{"compound": "trigonal silver aluminum sulfide", "space_group": "No. 156", "system": "lead-on-silver substitution, 1 in 9", "method": "HSE", "calculated widest gap near the Fermi level [eV]": 2.011, "calculated gap between filled and empty levels [eV]": 0.000, "lab value": "undoped AgAlS2 (I-42d): band gap = 3.13 eV (single crystal, room-temperature gap)"}